Calculated properties

GFN1-xTB (tight binding) gives fcc Ag a mean atomic volume of 19 A^3/atom. As measured, it has a volume of 16.87 Å³/atom (diffraction).
PBE gives ZrSiO4 [No. 5] a CBM effective mass of 0.81 m₀.
PBEsol predicts that TaSiCSn [No. 25] (under uniaxial strain of -1.5% in the [001] direction) has a computed band gap of 0.0 eV.
PBEsol gives CdHgZn3S5 [No. 160] ((0001)-plane biaxial strain: +1.6%) a mean atomic volume of 22 A^3/atom.